| crystal | space group | case | theory | remark | result | observed |
|---|---|---|---|---|---|---|
| Zn6S5Te | P3m1 | - | PET-OMat-S (machine-learned potential) | - | shear modulus (Hill average) 29.33 GPa; Young's modulus (Hill average) 75.47 GPa; elastic constant C11 95.93 GPa; elastic constant C12 39.44 GPa; elastic constant C13 34.06 GPa; elastic constant C33 126.2 GPa | - |
| Mg2ZrRh4Ge (magnesium zirconium rhodium germanide) | P4/mmm, no. 123 | - | PBEsol | - | energy of formation -0.71 eV per atom | - |
| Co2Al2PbSi (cobalt aluminum lead silicide) | Imma, no. 74 | at the lattice parameters of Co2Al2SiGe | HSE06 | - | computed band gap 0.00 eV | - |
| Cu2ZnIn2Se4S | Cm, no. 8 | - | HSE06 | - | computed smallest direct gap 1.016 eV | - |
| SrCaAl4Pt2Pb2 | Amm2, no. 38 | - | HISS | - | bulk modulus 75 GPa | - |
| Mg2Ge (magnesium germanide) | P4/nmm, no. 129 | - | HSE06 | - | density of states within about 0.2 eV of the Fermi level 0.221 states/eV per atom | - |
| Ba2Rh2Zn | Immm | - | LDA | - | computed band gap 0.00 eV | - |
| MgZn5S3Se3 | P3m1, no. 156 | +2.4% (0001) biaxial strain | PBEsol | - | static permittivity 9.6 | - |
| Hf-Zn-In compound Hf3Zn2In | P4/mmm, no. 123 | - | optB88-vdW | - | computed band gap 0.00 eV | - |
| RbTlSe (rubidium thallium selenide) | R3m, no. 160 | - | PBEsol | - | mean electron mass 0.56 electron masses | - |
| Ga3AlN4 (gallium aluminum nitride) | P-43m, no. 215 | +1.6% uniaxial deformation along [001], cell otherwise fixed | rev-vdW-DF2 | - | computed smallest direct gap 2.207 eV | Ga3AlN4 (alloy, P63mc): band gap = 3.95 eV (film, 106 nm, 300 K, spectroscopic ellipsometry) |
| MnHfBr6 (manganese hafnium bromide) | R-3, no. 148 | - | PBEsol+SOC | - | largest spin moment on one atom 4.379 μB; largest orbital moment on one atom, in size 0.012 μB | - |
| NaLi2AgSr2S4 | Cm, no. 8 | - | PET-OMat-S (machine-learned potential) | - | energy of formation -1.41 eV per atom | - |
| Pt3In | P63/mmc | - | r2SCAN | - | volume 16.3 Å³ per atom | Pt3In (Pm-3m): volume = 15.86 Å³/atom (diffraction) |
| TiAlB4 (titanium aluminum boride) | P6/mmm, no. 191 | SL with (m, n) = (1, 1) | M11-L | - | density of states within about 0.4 eV of the Fermi level 0.247 states/eV per atom | - |
| MoCl3 (molybdenum chloride) | R-3c, no. 167 | - | r2SCAN | not the ground state; without LO-TO splitting | top optical phonon 324 cm⁻¹ | - |
| InGa3As2Sb2 | R3m, no. 160 | - | LAK | doubtful: it includes the strain energy of another functional's geometry | energy of formation -0.34 eV per atom | - |
| Ta2C (tantalum carbide) | P-31m, no. 162 | - | PET-OMat-S (machine-learned potential) | - | volume 14.0 Å³ per atom | Ta2C (P-3m1): volume = 13.77 Å³/atom (293 K, diffraction) |
| Ga2SbSe | P4/mmm, no. 123 | - | MS-B86bl | - | density of states within about 0.2 eV of the Fermi level 0.331 states/eV per atom | - |
| Fr2BaPbF6 (francium barium lead fluoride) | R3, no. 146 | - | N12 | doubtful | hole mass (harmonic mean over directions) 1.195 m_e | - |
| MgAu5As (magnesium gold arsenide) | P4/mmm, no. 123 | at the lattice parameters of MgPt5As | r2SCAN | doubtful | density of states within about 0.2 eV of the Fermi level 0.249 states/eV per atom | - |
| Ga4As3P | Amm2, no. 38 | - | LDA | - | volume 22.9 Å³ per atom | - |
| Sc2S3 (scandium sulfide) | Immm, no. 71 | - | revPBE0 | - | computed smallest direct gap 3.468 eV | Sc2S3 (Fddd): optical gap = 2.53 eV (at an unstated temperature, by diffuse reflectance, on a powder) |
| W-Ti-Al compound WTiAl10 | P312, no. 149 | - | WC | - | energy of formation -0.17 eV per atom | - |
| CaRhNiSi2 (calcium rhodium nickel silicide) | I-4m2, no. 119 | +1.2% [110] uniaxial strain | HSE06 | without LO-TO splitting | top optical phonon 372 cm⁻¹ | - |
| Mg-Ir-Cu compound Mg4IrCu3 | P4/mmm, no. 123 | - | LDA | - | density of states within about 0.2 eV of the Fermi level 0.386 states/eV per atom | - |
| BaPb2V6O18 | C2 | - | N12 | - | energy of formation -2.21 eV per atom | - |
| Ta-Mo-Rh compound Ta6MoRh | Cmmm, no. 65 | - | LDA | - | energy of formation -0.19 eV per atom | - |
| LaFeGe (lanthanum iron germanide) | I4_1md, no. 109 | - | r2SCAN+rVV10 | not the ground state | density of states within about 0.2 eV of the Fermi level 0.622 states/eV per atom; spin polarisation near the Fermi level -37.42 %; largest spin moment on one atom 2.897 μB | - |
| Hf6NiGe2 (hafnium nickel germanide) | P-62m, no. 189 | - | HSE12s | - | density of states within about 0.2 eV of the Fermi level 0.595 states/eV per atom | - |
| Al3PAs2 | P3m1, no. 156 | at the lattice parameters of Al3PSb2 | AM05 | - | computed smallest direct gap 0.947 eV | - |
| GaAl4N2P3 | I-4m2, no. 119 | -1.6% (001) biaxial strain | PET-OMat-S (machine-learned potential) | without LO-TO splitting | top optical phonon 590 cm⁻¹ | - |